compound & space group & case & theory & remark & result & measured \\
\hline
ordered Ca2SnTe3.5Se0.5 & Pm, no. 6 & - & r2SCAN & without LO-TO splitting & ω_max(Γ) 198 cm^-1 & - \\
ZrGe & Fm-3m, no. 225 & - & SCAN & - & E_f -0.85 eV atom⁻¹ & - \\
ordered YTe0.5S0.5 & R-3m, no. 166 & - & LDA+SOC & - & density of states within about 0.2 eV of the Fermi energy 0.379 states/eV per atom; Fermi velocity averaged over the Fermi surface 3.609 10⁵ m/s & - \\
MnCo & Pmma, no. 51 & P = 8 GPa & r2SCAN & - & average volume per atom 9.8 A^3/atom & - \\
Co3GaAl2 & P4/mmm, no. 123 & - & MACE-MPA-0 (machine-learned potential) & - & lowest zone-centre optic mode frequency (negative when imaginary) 139.4 cm^-1 & - \\
ScRhCd4 & F-43m, no. 216 & - & PBEsol & - & average volume per atom 18.8 A^3/atom & - \\
CdZn5STe4Se & Cm, no. 8 & - & LAK & doubtful: it includes the strain energy of another functional's geometry & ΔE_mix vs. Cm CdZn5SSe5 and Cm CdZn5STe5 14.12 meV/atom & - \\
ordered Ba0.5Ca0.5Cu2In & Pmm2, no. 25 & - & LDA & - & density of states within about 0.4 eV of the Fermi energy 0.535 states/eV per atom & - \\
HfTaZrSi6 & P2 & on the lattice of HfTaVSi6 & r2SCAN & - & density of states within about 0.2 eV of the Fermi energy 0.234 states/eV per atom & - \\
YTaO4 & Cmc2_1, no. 36 & - & r2SCAN & - & calculated Eg 4.12 eV & YTaO4 (phase not stated): optical gap 5.1 eV (absorbance spectrum) \\
Ca2HfOS3 & Immm & - & MS1 & - & average volume per atom 21.1 A^3/atom & - \\
SrInAlTe4 & P4/nbm, no. 125 & - & PBEsol & - & compression modulus 25 GPa & - \\
Sr2CaSbBr3 & P4/mmm & - & PET-OMAD-S (machine-learned potential) & - & E_f -1.82 eV atom⁻¹ & - \\
TiPd2Zn & I4/mmm, no. 139 & - & r2SCAN & - & average volume per atom 14.5 A^3/atom & - \\
ordered Hf0.8Zr0.2S1.8Te0.2 & P3m1, no. 156 & uniaxial strain ε = -1.5% along [11-20] & r²SCAN+D3(BJ) & - & mean transverse strain ε_trans 0.263 % & - \\
BaGaAlS4 & P4/nbm, no. 125 & - & r2SCAN & without LO-TO splitting & ω_max(Γ) 480 cm^-1 & - \\
HfTaF6 & Fm-3m, no. 225 & - & r2SCAN & doubtful: a missing or small moment may come from starting with too little spin, or none & E_f -3.00 eV atom⁻¹ & - \\
W2MoS6 & Cm, no. 8 & - & r²SCAN+D3(BJ) & - & mean bond length at the W site for 6-fold coordination 2.402 angstrom & - \\
Hf3PtSe8 & P-3m1, no. 164 & (0001) plane strained biaxially by +1.6%, remaining dimensions unchanged & HSE06+D3(BJ) & - & calculated direct band gap 1.432 eV; strain energy per atom 6.425 meV/atom; mean in-plane normal stress in the tension-positive convention 2.686 GPa & - \\
LaMgAuAg & R3m, no. 160 & - & r2SCAN & - & average volume per atom 23.7 A^3/atom & - \\
A15 Fe & Pm-3n & - & r2SCAN & - & average volume per atom 12.0 A^3/atom & Fe (Im-3m): volume 11.77 Å³/atom (300 K, diffraction) \\
InGa5PAs5 & Pmm2, no. 25 & - & r2SCAN & without LO-TO splitting & ω_max(Γ) 351 cm^-1 & - \\
Pd5Ag3 & Cmmm, no. 65 & uniaxial strain ε = +1.6% along [010] & EAM (force field) & - & strain energy per atom 0.788 meV/atom; longitudinal stress in uniaxial tension (+) or compression (−) 1.031 GPa & - \\
Ga2BAlN3As & Pm, no. 6 & - & AFQMC & - & atomisation energy per atom 4.774 eV atom⁻¹ & - \\
Ti6NbAlC4 & P-6m2 & - & PET-MAD-S 1.6 (machine-learned potential) & - & average volume per atom 12.9 A^3/atom & - \\
InAlO3 & R3m, no. 160 & uniaxial ε_[11-20] = +1.5%, ε⊥ = 0 & PBEsol & - & strain energy per atom 2.041 meV/atom; longitudinal stress in uniaxial tension (+) or compression (−) 4.372 GPa & - \\
ZnLuNO & Pmma & - & r2SCAN & - & lowest zone-centre optic mode frequency (negative when imaginary) -86.16 cm^-1; mean high-frequency relative permittivity 5.330; polarization-averaged long-wavelength refractive index 2.309 & - \\
Ba2N2Cl & C2/c, no. 15 & - & r2SCAN & - & lowest zone-centre optic mode frequency (negative when imaginary) 60.72 cm^-1 & - \\
ZrTiN2O & C2/m, no. 12 & - & PBEsol & - & E_f -2.12 eV atom⁻¹ & - \\
N2H8AtCl & F-43m, no. 216 & - & r²SCAN+D3(BJ) & without LO-TO splitting & ω_max(Γ) 3280 cm^-1 & - \\
In2SbAlAs4 & R3m, no. 160 & - & r2SCAN & - & density of states within about 0.2 eV of the Fermi energy 0.125 states/eV per atom & - \\
Mo2ZrCN2 & P3m1, no. 156 & cell parameters taken from Hf2ZrCN2 & TPSS & - & density of states within about 0.2 eV of the Fermi energy 0.663 states/eV per atom & - \\